## Y2CdTe in Cmcm
r2SCAN results
K0: 62 GPa

## Zr5N2 in C2/c
r2SCAN+rVV10 results
K0: 156 GPa

## Li4Cr3Ti3V2O16 in P1
r2SCAN results
K0: 138 GPa

## Ca3NiV12O32 in C2/m
r2SCAN+U results
K0: 76 GPa

## Na15Sn4 in I-43d
r2SCAN results
K0: 16 GPa

## Y8MgNi3F32 in C2/m
r2SCAN+U results
K0: 97 GPa

## Cs2TiS3 in Cmcm
r2SCAN+rVV10 results
K0: 29 GPa

## PbCuAsO4 in P-1
r2SCAN+rVV10 results
K0: 42 GPa

## La5AsSe4 in I4/mmm
r2SCAN+rVV10 results
K0: 75 GPa

## Ag2HgGeTe3S in P1
r2SCAN+rVV10 results
K0: 37 GPa

## ScZr3N4 in Pm-3m
PBEsol results
K0: 258 GPa

## Ca4RhZr3V8O32 in I-42m
r2SCAN results
K0: 140 GPa

## Hf2C in Fd-3m
r2SCAN results
K0: 153 GPa

## Na5P3O10 in C2/c
r2SCAN+rVV10 results
K0: 47 GPa

## SrLa2Se4 in I-42d
r2SCAN+rVV10 results
K0: 62 GPa

## Hf4PtAg in P4/mmm
r2SCAN+rVV10 results
K0: 143 GPa

## TiRu3Si2 in P4/mmm
r2SCAN results
K0: 262 GPa

## Nd5AgTe4 in Immm
r2SCAN results
K0: 60 GPa

## BaZnO2 in P3121
r2SCAN+rVV10 results
K0: 96 GPa

## VSe2 in P63/mmc, treated as non-magnetic
r2SCAN+rVV10 results
K0: 45 GPa
expt.: VSe2 (1T trigonal, P-3m1): bulk modulus 46.5 GPa (300 K, high-pressure powder x-ray diffraction)

## La2Pd4Al3 in Cmce
r2SCAN results
K0: 101 GPa

## Lu24Cu7FeO48 in P-1
r2SCAN results
K0: 168 GPa

## Cr3NiP4 in Pm
r2SCAN results
K0: 111 GPa

## U3Fe6Ge2 in Im-3m
r2SCAN results
K0: 96 GPa

## Hf2Te in C2/m
PBEsol results
K0: 88 GPa

## normal spinel Mg2SnO4
r2SCAN+U results
K0: 158 GPa

## HoRhIn in P-62m
r2SCAN results
K0: 110 GPa

## orthorhombic CaBi2Ta2O9
r2SCAN results
K0: 83 GPa

## Hf2Ni in I4/mcm
r2SCAN results
K0: 139 GPa

## Sc2CoSi2 in C2/m
r2SCAN results
K0: 121 GPa

## KLi3SiO4 in I4/m
r2SCAN results
K0: 72 GPa

## TlBi3O4Cl2 in Amm2
r2SCAN+rVV10 results
K0: 50 GPa